ZrTiGe₂Si₂ in C2, (100) surface, film thickness 8.7 Å | PBEsol | computed energy gap: 0.0 eV
CuAl₅ in P2/m, (001) surface, film thickness 20.0 Å | LDA | computed energy gap: 0.0 eV
Sb2SSeTe in R3m, sheet, 2 layers | HSE03 | computed energy gap: 0.9 eV
Mn2HgS3 in Imm2, (100) surface, 4.1 Å film | revPBE | computed energy gap: 0.5 eV
Ba2H3NSe6 in P-62m | PBE | computed energy gap: 0.2 eV
PtSSe, isolated sheet | LDA+SOC | computed energy gap: 1.3 eV
zirconia, (100)-oriented film, approximately 9 Å thick, with Hf on the outermost Zr sites | HSE06@PBE | computed energy gap: 5.0 eV
alpha-cristobalite silica, (001) surface, film thickness 8.9 Å | r2SCAN+D4 | computed energy gap: 4.2 eV; vs measured: bulk SiO2 (phase not stated): band gap = 8.95 eV
InGaPSb in R3m, (11-20) surface, 8.6 Å film | PBE | computed energy gap: 0.8 eV
PdNiGe2, (100) film, about 9 Å thick (on the ordered crystal's own axes), with Pt for the outermost Ni | PBEsol | computed energy gap: 0.0 eV
tin dioxide in P3₂21 | HSE06@PBE | computed energy gap: 3.5 eV; vs measured: SnO2 (P42/mnm): band gap = 3.5 eV (approximate)
nickel monoaluminide, (110)-oriented film, approximately 10 Å thick, with Sn on the outermost Al sites | PBEsol | computed energy gap: 0.0 eV
cesium tin(IV) iodide double perovskite, (111) surface, film thickness 20.9 Å | LAK | computed energy gap: 0.8 eV
BiF3 in Pnma, (010) surface, 7.2 Å film | HSE06@PBE | computed energy gap: 5.9 eV
zinc-blende BP in F-43m, (110) surface, 9.5 Å film | SCAN | computed energy gap: 0.7 eV; vs measured: bulk BP (zinc blende, F-43m): band gap = 2.0 eV
ordered In₀.₅Al₀.₅N, (112̄0)-oriented film, roughly 8 angstroms thick, using the ordered phase's crystallographic axes, outermost indium atoms replaced by yttrium | HSE06 | computed energy gap: 2.4 eV
CuInSeS in Cc | HSEsol | computed energy gap: 0.9 eV; vs measured: CuInSeS (I-42d): band gap = 1.25 eV (powder, diffuse reflectance)
Bi₄Sb₂Se₆Te₃, isolated sheet | HSE06 | computed energy gap: 1.3 eV
SrCa in P4/mmm, (110) surface, 17.3 Å film | HSE06 | computed energy gap: 0.0 eV
1H-CaAlSi, (112̄0) surface, film thickness 10.5 Å | PBE | computed energy gap: 0.0 eV; vs measured: bulk CaAlSi (P-6m2): band gap = 0 eV (a metal, no gap)
MgZnSi₂N₄ in Pc | PBEsol+D3 | computed energy gap: 3.3 eV
WMo₂ in Fmmm, (010) surface, film thickness 8.9 Å | rev-vdW-DF2 | computed energy gap: 0.0 eV
L12 MnPt3 in Pm-3m, (111) surface, 8.9 Å film | LDA | computed energy gap: 0.0 eV
Li₂BaSrB₆S₁₂ in P1 | r²SCAN | computed energy gap: 3.2 eV
In3Ga3S2Se4 in Cm, sheet, 2 layers | PBE+D3(BJ) | computed energy gap: 1.3 eV
Na2GeTeO6 in R3 | PBEsol+D3(BJ) | computed energy gap: 2.9 eV
In₃PAs₂ in P3m1, (112̄0) surface, film thickness 8.5 Å | HSE06 | computed energy gap: 1.7 eV; vs measured: bulk In3PAs2 (alloy, F-43m): band gap = 0.7 eV (0 K, transmission edge and photoluminescence)
SnSiGeN₄ in P2₁/m | HSE06@PBE | computed energy gap: 3.2 eV
periclase (magnesium oxide), (001) surface, film thickness 8.4 Å | PBE0@PBE | computed energy gap: 5.9 eV; vs measured: bulk MgO (Fm-3m): band gap = 7.6 eV
Tl₄In₄I₃ClBr₄ in I4mm | PBE0@PBE | computed energy gap: 2.8 eV
Y₂AlGaO₆ in R3̄ | GW (G₀W₀@PBE) | computed energy gap: 6.9 eV
RuOCl₂ in Immm, isolated sheet, number of layers: 1 | LDA | computed energy gap: 0.0 eV